DFT results

| Crystal | Symmetry | System | Method | Remark | Result | lab value |
|---|---|---|---|---|---|---|
| KSn4Te5 | C2/m | (0 0 1) surface | r2SCAN+rVV10 | - | E_vac − E_F 3.0 eV | - |
| Cu2MgSnTe4 | I-42m | - | r2SCAN+rVV10 | - | magnetization M 0.0 μ_B/atom | - |
| BaNi2F6 | P-31m | - | HSE06 hybrid DFT | without scattering by spins | 300 K lattice thermal conductivity (LTC) along a from the Peierls–Boltzmann equation using HSE06 3.39 W m⁻¹ K⁻¹; lattice thermal conductivity along the b axis at 300 K from the Boltzmann transport equation with HSE06 3.39 W m⁻¹ K⁻¹; lattice thermal conductivity along the c axis at 300 K (BTE, HSE06) 2.72 W m⁻¹ K⁻¹; average lattice thermal conductivity without isotope scattering at 300 K from the Boltzmann transport equation using HSE06 3.18 W m⁻¹ K⁻¹; largest principal value of the lattice thermal conductivity tensor at 300 K (HSE06, phonon BTE) 3.39 W m⁻¹ K⁻¹ | - |
| Ge2Te3 | C2/m | - | r2SCAN+rVV10 | - | crystallographic density D_x 4.97 g/cm3; E_compound − E_competing phases 54 meV per atom; cohesive energy (E_coh) 3.13 eV/atom | - |
| MgGeP2 | I-42d | - | DD-RSH-CAM with spin-orbit coupling | - | calculated DD-RSH-CAM minimum direct gap minus fundamental gap 0.00 eV | - |
| Mg4Te3Se | P-4m2 | temperature: 300 | Boltzmann equation in PET-MAD, on a structure that the potential relaxed and DFT didn't | - | mean lattice thermal conductivity κ_L at 300 K (BTE, machine learning potential) 11.72 W m⁻¹ K⁻¹; largest eigenvalue of the κ_l tensor at 300 K (MLIP + BTE) 12.09 W m⁻¹ K⁻¹; smallest eigenvalue of κ_lat (ML potential, phonon BTE, T = 300 K) 10.99 W m⁻¹ K⁻¹; κ_ph anisotropy ratio (max/min, 300 K, MLFF + BTE) 1.10; average lattice thermal conductivity without isotope scattering at 300 K from the Boltzmann transport equation with a machine-learned interatomic potential 12.36 W m⁻¹ K⁻¹; average fractional linewidth Γ/ω at T = 300 K from the phonon BTE with an ML potential 0.73 % | - |
| Mg2IrAl | F-43m | - | r2SCAN meta-GGA | - | energy width of the hyperbolic regime 0.00 eV; CIE 1976 a,b chroma 5; CIE L* 67; a* 2; CIE b* -4; minimum plasma energy over polarizations 6.60 eV | - |
| monoclinic AlNbO4 | C2/m | - | Boltzmann equation in r2SCAN | - | Wigner coherence term as a fraction of the total lattice thermal conductivity at 300 K (r2SCAN, Boltzmann transport) 2.35 %; r2SCAN Boltzmann-transport lattice thermal conductivity anisotropy (highest/lowest direction) at 300 K 1.44; κ_lat along the lowest-conductivity axis (T = 300 K, r²SCAN) 14.7 W m⁻¹ K⁻¹; r2SCAN BTE mode-averaged phonon linewidth normalized by frequency at 300 K 1.32 %; direction-averaged lattice contribution to the thermal conductivity at 300 K from Boltzmann transport theory at the r2SCAN level 17.06 W m⁻¹ K⁻¹ | thermal conductivity 2 W/(m K) (polycrystal, 90.6% dense, 298 K, laser flash with DSC heat capacity) |
| ferropseudobrookite (FeTi2O5) | - | - | HSE06 hybrid DFT | - | calculated VBM–CBM gap 1.8 eV | - |
| chalcopyrite AgGaTe2 | - | - | HSE06 hybrid DFT | - | calculated minimum vertical gap between the valence and conduction bands 1.25 eV | band gap 1.36 eV |
| ScZr2Te4 | C2/m | - | the bands' velocities (r2SCAN, with PBEsol's spin-orbit correction) | - | unscreened plasma frequency (r2SCAN, spin-orbit corrected where applicable) 2.25 eV | - |
| AuScO2 | P63/mmc | - | r2SCAN meta-GGA | - | V/N 14 A^3/atom | - |
| Ti4C3S | P63/mmc | - | r2SCAN meta-GGA | - | r.m.s. velocity on the Fermi surface 3.19 10⁵ m/s; ħω_p,a 2.06 eV; b-axis plasma frequency 2.06 eV; c-axis plasma frequency 2.10 eV | - |
| grumiplucite (Bi2HgS4) | - | - | r2SCAN+rVV10 | - | incompressibility 36 GPa | - |
| NaCuSe2 | Pnnm | temperature: 600, bands: hse06, carriers: holes, doping: 19 | r2SCAN's bands fitted to HSE06's (with spin-orbit coupling) | - | energy gap E_g of the band structure used, at the HSE06+SOC level 0.79 eV | - |
| TiPt4Zn3 | Pmma | - | r2SCAN, from the optical spectrum | - | plasma frequency ω_p of the free electrons 4.08 eV | - |